[MACE-MPA-0 (machine-learned potential)] Al3InPAs3 in Pm: volume per atom = 24.1 Å3/atom
[MACE-MPA-0 (machine-learned potential)] B₂PSb in P-4m2: volume per atom = 14.9 Å3/atom
[GGA-PBEsol] MnVO₃ in R3c: volume per atom = 10.1 Å3/atom
[PBE+D3(BJ)] CuAu-ordered Ga2AsP in P-4m2: volume per atom = 21.9 Å3/atom
[GGA-PBEsol] Pb₄SSeTe₂ in C2/m: volume per atom = 30.1 Å3/atom
[MACE-MPA-0 (machine-learned potential)] InGaAs2 in C2: volume per atom = 26.7 Å3/atom
[PET-OMat-S (machine-learned potential)] InGaNAs in Pmc2₁: volume per atom = 19.3 Å3/atom
[RPBE] Hf₂TiSnO₈ in Cm: volume per atom = 14.0 Å3/atom
[GFN1-xTB (tight binding)] CSi₃ in R-3 (remark: doubtful: the cells may differ in a second way, such as a distortion that only some of them made, so their differences needn't come from the stated change): volume per atom = 14.6 Å3/atom
[GGA-PBE] MnCoBi₃Sb in Pm: volume per atom = 24.1 Å3/atom
[r2SCAN+D3(BJ)-ATM] rutile TiO₂: volume per atom = 10.3 Å3/atom [measured: volume = 10.39 Å³/atom (300 K, diffraction)]
[MACE-MPA-0+D3(BJ) (machine-learned potential)] BaCu₂O₂ in I4₁/amd: volume per atom = 16.3 Å3/atom [measured: volume = 16.48 Å³/atom (diffraction)]
[GGA-PBE] ordered Hf₀.₂₅Zr₀.₇₅ in P6₃/mmc: volume per atom = 23.2 Å3/atom
[MACE-MPA-0 (machine-learned potential)] LaFe₂Ge₂ in I4/mmm: volume per atom = 17.7 Å3/atom
[GGA-PBE] LaPtSi₃ in Fmm2: volume per atom = 18.5 Å3/atom
[GGA-PBEsol] CsKPbO₃ in P2₁/m: volume per atom = 20.3 Å3/atom
[GGA-PBEsol] Na₈TiSn₃O₁₂ in C2: volume per atom = 11.9 Å3/atom
[MACE-MPA-0 (machine-learned potential)] Cs₄NaAgTa₂S₈ in F222: volume per atom = 35.7 Å3/atom
[revPBE] Al3GaSbAs3 in R3m: volume per atom = 25.7 Å3/atom
[MACE-MPA-0+D3(BJ) (machine-learned potential)] AlBNAs in P-6m2 (remark: doubtful: it relaxed to a cell whose proportions differ from the given one's by over 8%): volume per atom = 14.1 Å3/atom
[r²SCAN] CaPbGe in F-43m: volume per atom = 30.4 Å3/atom
[r²SCAN] BaLaCuBO₅ in P4bm: volume per atom = 13.1 Å3/atom [measured: volume = 12.96 Å³/atom (diffraction)]
[LDA] In₄AlP₃SbAs in Pm: volume per atom = 26.0 Å3/atom
[GGA-PBEsol] ordered Sc₀.₇₅Al₀.₂₅N in Pm-3m: volume per atom = 10.6 Å3/atom
[SevenNet-l3i5+D3(BJ) (machine-learned potential)] ordered Si₀.₅Sn₀.₅ in Pmma: volume per atom = 26.5 Å3/atom
[PET-OMat-S (machine-learned potential)] cooperite (PtS): volume per atom = 19.0 Å3/atom [measured: volume = 18.36 Å³/atom (diffraction)]
[GGA-PBE] EuAl₃Ga in I4mm: volume per atom = 20.6 Å3/atom
[GGA-PBE] Hf5ScFeSb2 in Amm2: volume per atom = 20.9 Å3/atom
[EAM (force field)] Au₂Ag in P-3m1: volume per atom = 16.9 Å3/atom
[GGA-PBEsol] hexagonal-diamond Ge in P6₃/mmc: volume per atom = 22.9 Å3/atom [measured: Ge (Fd-3m): volume = 22.64 Å³/atom (298 K, diffraction)]
[LDA] In₂GaP₃ in Imm2: volume per atom = 22.9 Å3/atom
[r²SCAN] ordered Ga₀.₅Al₀.₅N in P3m1: volume per atom = 10.9 Å3/atom